Ag2BaPb (#166), -3% [0001] uniaxial strain | DFT-PBEsol | V/N: 28.2 A^3/atom
In2LuN4Sc (#8) | PET-OMAD-S (machine-learned potential) | V/N: 12.3 A^3/atom
Ni3Cu3Sn2 (Pmm2) | DFT-PBE | V/N: 13.7 A^3/atom
CuAu-ordered AsGa2P | revTPSS | V/N: 21.5 A^3/atom
TiCrP (P-62m), at 20 GPa | PET-MAD-S 1.6 (machine-learned potential) | V/N: 11.6 A^3/atom [experimental value: TiCrP (P-62m) at ambient pressure: volume 12.96 Å³/atom (diffraction)]
S5SbTa (#63) | MACE-MPA-0 (machine-learned potential) | V/N: 35.8 A^3/atom
BiI3-type vanadium(III) bromide | rev-vdW-DF2 | V/N: 26.4 A^3/atom
PtSi8Ti6Zr (#6), 5 GPa | DFT-r2SCAN | V/N: 14.7 A^3/atom
Al4MnTe8Zn (#5), biaxial ε∥ = -1%, (001) plane | MACE-MPA-0 (machine-learned potential) | V/N: 31.7 A^3/atom
double perovskite BYNO | DFT-PBE | V/N: 15.5 A^3/atom [experimental value: volume 14.99 Å³/atom (diffraction)]
GeLi4S6Si (#8) | DFT-PBE | V/N: 20.4 A^3/atom
La2O10Ti3Zn (#119), biaxial ε∥ = -0.8%, (110) plane | DFT-PBE | V/N: 12.5 A^3/atom
lithium hexafluoroarsenate (#148) | SevenNet-l3i5 (machine-learned potential) | V/N: 13.0 A^3/atom
Ru2PtNi (P3m1) | DFT-PBEsol | V/N: 13.2 A^3/atom
CLi6Se (#187), 6 GPa | DFT-PBEsol (remark: doubtful) | V/N: 11.5 A^3/atom
rock-salt lead selenide (#225) | DFT-r2SCAN | V/N: 29.2 A^3/atom [experimental value: volume 28.71 Å³/atom (diffraction)]
Al2GaO6Sc (#146), R3 ordered phase, 75% dissimilar pairs | DFT-PBEsol | V/N: 9.6 A^3/atom
GePd2Pt2Si3 (#6), +3% [001] uniaxial strain | DFT-r2SCAN | V/N: 15.4 A^3/atom
AlGaIn2Se6 (#146) | DFT-PBEsol | V/N: 23.0 A^3/atom
rock-salt lanthanum monosulfide (#225) | DFT-PBE | V/N: 25.4 A^3/atom [experimental value: volume 25.08 Å³/atom (diffraction)]
MoRu3Si3Zr2 (#38), -2% [100] uniaxial strain | PET-OMat-S (machine-learned potential) | V/N: 15.3 A^3/atom
fluorite-type LuH2 (Fm-3m) | PBEsol+SOC | V/N: 10.2 A^3/atom [experimental value: volume 10.62 Å³/atom (diffraction)]
CN3VW3 (#156) | DFT-PBEsol | V/N: 9.8 A^3/atom
NiPdRuSi6 (#44) | DFT-PBEsol | V/N: 14.4 A^3/atom
Hf3O8Sn (#156) | PET-MAD-S 1.6 (machine-learned potential) | V/N: 29.6 A^3/atom
Hf3N5V2 (#71) | DFT-PBEsol | V/N: 10.4 A^3/atom
Fe2Ga4Ge4NbW (#121) | MACE-MPA-0 (machine-learned potential) (remark: not the ground state) | V/N: 15.9 A^3/atom
CdZnSe2 (R3m) | DFT-r2SCAN | V/N: 25.7 A^3/atom
ZnSiP2 (Pmm2) | DFT-r2SCAN | V/N: 18.9 A^3/atom
copper (#229) | DFT-PBEsol | V/N: 11.4 A^3/atom [experimental value: Cu (Fm-3m): volume 11.81 Å³/atom (diffraction)]
AsSSe2Tl3 (#8), 8 GPa | SevenNet-l3i5 (machine-learned potential) | V/N: 23.7 A^3/atom
W2Si3C5 (I-4m2), -3% biaxial strain in the (001) plane | DFT-PBEsol | V/N: 11.0 A^3/atom